Simulation summary

Calculations on neutral interstitial oxygen (O_i) in SrAl4O7 (C2/c) (24 atoms per supercell) with PBEsol yield a largest host-atom relaxation distance of 0.842 Å.

Calculations on the (11-20) surface of Cu2InAlO4 (P-3m1) (4.7 Å film) with PBE+U+D3(BJ) (remark: doubtful: it includes the strain energy of another functional's geometry) yield a surface formation energy of 1.3 J m⁻².

Calculations on Ti substituting for V in VW (Cmmm) (25% Ti) with PBE yield a unit-cell parameter a of 3.116 Å, a b-axis lattice constant of 4.479 Å, a c lattice constant of 4.343 Å, a mean dopant-site bond length (CN = 8) of 2.700 Å and an atomic volume change ΔΩ/Ω0 of 2.130 %.

Calculations on W2MoGeSi5 (Cm) with PET-OMAD-S (machine-learned potential) yield a volume per atom of 14 Å^3/atom.

With r2SCAN, we obtain for a sheet of Sb2Te3 (R-3m) (2 layers) a conduction band minimum below the vacuum level of 4.2 eV.

Calculations on neutral copper in an interstitial position (Cu_i) in ZB InP (P-rich environment, 32 atoms per supercell) with LDA yield a ΔEf of 1.9 eV.

Calculations on a two-dimensional crystal of BiSbSTe2 (R3m) (3-layer-thick film) with PBE+D3(BJ) (remark: doubtful) yield a work function Φ of 4.0 eV.

Calculations on YTaO4 (P21) with PBE yield a volume per atom of 12 Å^3/atom. In experiments on YTaO4 (P2/c), the volume is 12.25 Å³/atom (diffraction).